DFT results

crystal, space group, system, theory, remark, result, lab value
an isolated pair of neutral Na and Si atoms, -, "lowest electronic state found, classical scattering by the repulsive part of the potential, Na striking Si at rest, by laboratory energy", scalar-relativistic r²SCAN, not checked against measurements, nuclear contribution to the stopping cross section at 182 eV 212 eV Å²; nuclear contribution to the stopping cross section at 546 eV 359 eV Å²; nuclear contribution to the stopping cross section at 1819 eV 505 eV Å²; nuclear contribution to the stopping cross section at 5456 eV 600 eV Å², -
ZrO₂ (Pca2₁), -, "(111) thin film, +3% biaxial misfit strain, collective polarization reversal passing through the tetragonal structure", LDA, "the same calculation in r2SCAN+rVV10 missed its lab check; the tetragonal structure is no minimum here, so the path may pass by others; real films switch at far lower fields", "E_c (intrinsic, max. path slope, forward) 5.2 MV/cm; theoretical intrinsic coercivity from the steepest slope of the polarization-reversal path, backward 5.2 MV/cm", -
carbon-doped oxide (SiCOH) with one CH3 per Si (amorphous Si₂₂C₂₂O₃₃H₆₆ model), -, "reaction Si-O + HBr → Si-Br + H-O of one molecule with one Si-O bond, after reaction at a typical Si–O bond with length 1.63 Å and Si–O–Si angle 148°, attacked Si initially having 3 O and 1 C neighbors, leaving O having 2 Si", r²SCAN+rVV10, the glass is a bond-switching model, Si(attacked)–O(leaving) distance 3.24 Å; distance between the attacked Si and the Br of the molecule 2.22 Å; Br(molecule)–H(transferred) distance 3.14 Å; distance of the transferred hydrogen atom from the leaving oxygen atom 0.97 Å, -
the reaction SiF3I* → SiF3* + I* on Si-terminated Mo3Si(110), -, -, RPBE//rev-vdW-DF2, -, TS energy vs. gas-phase reactant 0.45 eV, -
wurtzite GaN, P63mc, "Ge on Ga's site next to Li on Ga's site, charge -1, Cs symmetry, local vibrational mode: the 5th highest of 8, mainly a stretch of N-Li, in a phonon gap", r²SCAN, "its lab check passed, but had no case like this", harmonic isotope shift for ⁷Li → ⁶Li substitution at the defect Li site 11.5 cm-1; harmonic wavenumber shift Δν for ¹⁵N-for-¹⁴N substitution at one nitrogen atom 2.08 Å from the defect's lithium -7.4 cm-1, -
gas-phase dissociative ionization e⁻ + SiHMe2Cl → SiHMe2 + Cl⁺ + 2 e⁻, -, -, r²SCAN-D4//ωB97X-D3(BJ), not checked against measurements, thermochemical reaction threshold ΔE(0 K) 17.86 eV, -
bare W(110), -, "reaction [CH3O3S]* + Hf(NMe2)4 → NMe2* + [CH3O3S]Hf(NMe2)3* (Hf(NMe2)4 = tetrakis(dimethylamido)hafnium) at a full inhibitor layer of methanesulfonic acid (bound by MeSO3H → CH3SO3* + ½ H2; 6.1 per nm²), less one molecule per cell,, 1.48 nm² cell, gas at 10 Pa", transition-state theory on r²SCAN+rVV10, not checked against measurements; a lower path may exist; an unconfirmed saddle; its electronic state is in doubt; with estimated vibrations, "log10 of the attempt frequency for reaction from the adsorbed state in s⁻¹ at 250 °C 8.5; lg(k/s⁻¹) for the reaction starting from the adsorbed state, 250 °C -10.1", -
gaseous RhH⁺, -, "doublet, cation of: rhodium monohydride", ωB97X-D3(BJ), -, distance between the rhodium and hydrogen atoms 1.485 Å, -
wurtzite Al₀.₆₇Sc₀.₃₃N in which Be replaces 4.17% of the cations and O replaces 4.17% of the anions, -, "cell relaxed to zero stress, single Al₃₀Sc₁₆Be₂N₄₆O₂ SQS, all units switched together via the layered hexagonal phase", HSE06 on r²SCAN+rVV10 geometries, not checked against measurements, polarisation switching barrier 90.9 meV per formula unit, -
wurtzite CoO(0001) with 5.7 bridging OH per nm² (a model of native cobalt oxide), -, "reaction [C4H9S]* + HfCl4 → Cl* + [C4H9S]HfCl3 at a full inhibitor layer of butanethiol (bound by BuSH + OH* → C4H9S* + H2O; 5.7 per nm²), 1.40 nm² surface unit cell, gas-phase pressure of 10 Pa", transition-state theory on optB88-vdW//r²SCAN+rVV10, "not checked against measurements; from a constrained structure, not a true saddle; the final products' energy is unknown; this method nearly closes the oxide's gap; with estimated vibrations", "lg(r_net / s⁻¹) per site, competing pathways excluded, T = 150 °C -36.6; lg(r_net / s⁻¹) per site, competing pathways excluded, T = 250 °C -29.8; lg(r_net / s⁻¹) per site, competing pathways excluded, T = 350 °C -25.2", -
polar o-HfO₂ co-doped on the cation sublattice with Ca (3.12%) and Nb (6.25%), -, "stress-free, Hf₂₉Nb₂CaO₆₄ SQS supercell, one configuration", r²SCAN+rVV10, -, average Bader charge of Nb 2.88 e; average Bader charge of Hf 2.73 e; average Bader charge of Ca 1.58 e; average Bader charge of O -1.35 e, -
Cl/Si(100)-(2×1) with Cl-Si-Si-Cl dimers, -, "etch step (*Si)2(*SiCl)Si• + CH2F2(g) → (*Si)2(*SiCl)SiF + CH2F(g) (the dangling bond taking F from CH2F2), simulation cell of 1.18 nm²", r²SCAN+rVV10, this method missed its lab check on barriers; semilocal DFT tends to lower or remove radicals' barriers, "E_act (adsorbed reactants → TS) 0.71 eV; energy of the transition state with respect to the infinitely separated reactants 0.50 eV; reverse activation energy relative to the adsorbed products 1.26 eV; max(E_later − E_earlier) over all pairs of states on the reaction pathway, desorption included 0.71 eV", -
amorphous SiO₂ with 4.1 OH per 100 Å² of surface, -, "reaction imidazole → N2C3H3* + H* (by N-H scission, opening one of the surface's Si-O bonds), A = 1.45 nm² per cell", r²SCAN+rVV10, one patch of a glass that a learned potential made; the slab has a lower form, d_TS(H–O) of the bond formed in the reaction 1.47 Å; d_TS(N–Si) of the bond formed in the reaction 1.77 Å; N–H separation at the saddle point for the bond that breaks 1.13 Å; O–Si separation at the saddle point for the bond that breaks 3.95 Å; lower limit of the transition-state imaginary frequency 881 cm-1, -
iridium replacing one aluminum atom in the outermost layer of the (111) surface of Al₃Sc terminated by aluminum and scandium, -, -, BEEF-vdW on rescaled rev-vdW-DF2 geometries, the same calculation in rev-vdW-DF2 missed its lab check on pure metals, "E_sub (Ir replacing Al, solid Ir and Al as references) -0.55 eV; ΔE_seg (this site minus the equivalent site at 4.9 Å depth) 0.39 eV", -
clean TiN(100), -, "reaction Ru(dmbd)(CO)3 → Ru(CO)3* + dmbd* (Ru(dmbd)(CO)3 = tricarbonyl(2,3-dimethylbutadiene)ruthenium) at a full inhibitor layer of butanethiol (bound by BuSH → C4H9S* + ½ H2; 5.6 per nm²), less one molecule per cell,, 1.78 nm² surface unit cell, gas-phase pressure of 10 Pa", transition-state theory on r²SCAN+rVV10, "not checked against measurements; from a constrained structure, not a true saddle; its electronic state is in doubt; the final products' energy is unknown; the inhibitors move aside, over an unknown barrier; the reference layer relaxed to a lower form; with estimated vibrations", "lg(r_net / s⁻¹) per site, competing pathways excluded, T = 150 °C -54.6; lg(r_net / s⁻¹) per site, competing pathways excluded, T = 250 °C -44.8; lg(r_net / s⁻¹) per site, competing pathways excluded, T = 350 °C -38.2", -
polar Pca2₁ phase of HfO₂ with 6.25 cat.% Ti, -, "-2% biaxially strained (001) film, disorder represented by a single Hf₃₀Ti₂O₆₄ SQS, concerted polarization flip, polar and spacer layers exchanging roles", GGA-PBEsol, not checked against measurements, "polarisation switching barrier 83.5 meV per formula unit; ΔE between final and initial polarization states, E_final − E_initial, with dopants kept on their original sites 0.0 meV per formula unit; P_s = ΔP/2 along the c axis 61.6 μC/cm²", -
Si substituting for Ru at the metastable form of the coincidence interface of RuAl(110) with O-terminated α-quartz SiO2(0001), -, "1.26 nm² of interface per solute atom, surface cell ratio 10:6, relative rotation 0°, residual SiO₂ strain 1.1% / -1%", RPBE, "the same calculation in r2SCAN missed its lab check; an idealized interface, with no sites tried inside the SiO2; the partner has distorted; the clean interface may be only metastable; the host has moments that may be an artifact; the interface was relaxed in a higher electronic state; the conductor would break within itself first; the fracture surfaces are metastable; the bare oxygen-rich face may have a lower form", "Rice-Wang change in work of separation per solute atom, solute on the RuAl fracture surface (negative if embrittling) 0.21 eV", -
Si2ON2, Cmc21, As on Si's site, r²SCAN, -, "shortest As–N bond length, q = -1 1.90 Å; distance of the As atom from the lattice site, charge -1 0.39 Å; shortest As–N bond length, q = -3 1.95 Å; distance of the As atom from the lattice site, charge -3 0.65 Å; shortest As–N bond length, q = -4 1.97 Å; distance of the As atom from the lattice site, charge -4 1.31 Å", -
3C-silicon carbide, -, "substitutional Bi impurity at the C site, [defect] = 1×10²⁰ cm⁻³, q = +1, ignoring scattering from mobile carriers", HSE06 (partly with r²SCAN force constants) + T-matrix and Boltzmann transport, the same calculation in r2SCAN missed its lab check on dopants that give free carriers; the defect's scattering is probably a little low, suppression of the phonon thermal conductivity at 300 K 72 %; increase in inverse thermal conductivity at 300 K 4.7 m K/kW, -
O solute at the coincidence interface between Ru(0001) and Ti(0001), -, "1 solute per 1.01 nm², 16:13 surface unit cell match, twist angle 13.9°, Ti strain 2.2% and 2.2%", r²SCAN, "this method missed its lab check; an idealized interface, with no sites tried inside the Ti; a lower structure may exist; the conductor would break within itself first", "Rice-Wang embrittlement energy per solute atom, signed negative for embrittlers and positive for cohesion enhancers, solute ending up on the Ru fracture surface 1.67 eV; solute-induced change in work of separation, with the solute on the Ru side after fracture 0.26 J m-2", -
originally adsorbate-free β-Si₃N₄(101̄0) with 0.8 × 10¹⁴ N atoms/cm² each replaced by 3 Cl, -, "reaction N(surface) + 3 HCl(g) → 3 Cl(surface) + NH3(g), surface area of 1.32 nm² per cell", RPA@PBEsol//r²SCAN+rVV10, "not checked against measurements; a rebuilt layer, which a real surface needn't reach", mean ΔE_rxn from zero up to this coverage -6.87 eV, -
Nb₃Te, "Pm3̄n, no. 223", -, r²SCAN, -, lattice parameter a 5.269 Å, a = 5.261 Å
gas-phase dissociation nPr → C3H6 + H, -, parent molecule: propyl radical, PBE0-D3(BJ)//ωB97X-D3(BJ), not checked against measurements, D_0 1.49 eV, -
gaseous C3H8, -, name: propane, ωB97M-V//ωB97X-D3(BJ), -, "proportion of C 2p character in the vertically ionised molecular orbital 53 %; proportion of H 1s character in the vertically ionised molecular orbital 46 %; r_rms (ionized orbital, vertical ionization) 1.7 Å", -
gaseous SiEt(NMe2), -, name: (dimethylamido)(ethyl)silicon, ωB97X-D3(BJ), -, ZPE 4.058 eV, -
gaseous CrH2, -, name: chromium dihydride, ωB97X-D3(BJ), -, harmonic vibrational frequency of mode 1 of 3 (ascending order) 612 cm-1; harmonic vibrational frequency of mode 2 of 3 (ascending order) 1681 cm-1; harmonic vibrational frequency of mode 3 of 3 (ascending order) 1721 cm-1, -
ZrOsGe, P-62m, r2SCAN structure, LAK, -, a-axis ρ₀λ figure of merit in the constant-mean-free-path approximation 34.6 ×10⁻¹⁶ Ω m²; c-axis ρ₀λ figure of merit in the constant-mean-free-path approximation 7.63 ×10⁻¹⁶ Ω m²; constant-mean-free-path ρλ (harmonic mean over the three principal axes) 15.9 ×10⁻¹⁶ Ω m², -
gas-phase reaction SnCl3(OEt) → SnHCl3 + MeCHO, -, -, transition-state theory on r²SCAN-D4//PBE0-D3(BJ), not checked against measurements, log10 of the high-pressure-limit rate constant in s⁻¹ at 200 °C -7.8; log10 of the high-pressure-limit rate constant in s⁻¹ at 300 °C -4.1; log10 of the high-pressure-limit rate constant in s⁻¹ at 400 °C -1.4, -
cleavage of the Si–Ge bond by aqueous HF₂⁻ in the SiH₂(OH)-Ge(SiH₃)₃ cluster model of SiGe, -, "with 3 extra explicit water molecules and 1 M etchant, via an associative route", r²SCAN-D4/SMD//B3LYP-D4, this method missed its lab check, "ΔG of the reactant complex vs. separated reactants (25 °C) 12.1 kJ/mol; Gibbs energy change from the separated reactants to the first intermediate (adduct) at 25 °C 28.1 kJ/mol; relative free energy of the bond-cleaved second intermediate bearing a new group on its center (25 °C, sum of isolated reactants set to zero) -5.3 kJ/mol; free energy of the H-transfer transition state TS3 relative to the isolated reactants at 25 °C 2.1 kJ/mol; G_rel of the product complex (25 °C, reference: infinitely separated reactants) -71.6 kJ/mol", -
c-boron phosphide, -, substitutional La impurity at the B site, HSE, not converged with the cell's size, 0–0 transition energy for electron capture starting from charge state +1 1.41 eV, -
solid-to-gas transition 2 ZrF₄ → Zr₂F₈, -, "framework structure, space group P42/m, 8 formula units per primitive cell", rev-vdW-DF2, this method missed its lab check on differences between like compounds, zero-point energy change on sublimation -8.7 kJ/mol, -
TaSi₂ (tantalum disilicide), "P6₂22, no. 180", "freestanding nanowire (growth direction [21̄1̄0], diameter 0.48 nm), wire stoichiometry Ta₂Si₄, 6 atoms in the 1D unit cell, temperature 300 K, axial current flow", PBEsol + non-self-consistent spin-orbit coupling on rescaled r²SCAN geometries, "not checked against measurements; partly reconstructed from the ideal cut; gapped, so only thermal carriers conduct and the value is very unsure", G_ball 0.705 G₀; ballistic Landauer conductance per cross-sectional area G/A 0.303 ×10¹⁵ S/m²; ballistic conductance per unit area relative to bulk 0.816; conductivity relative to bulk at the same constant relaxation time 0.702, -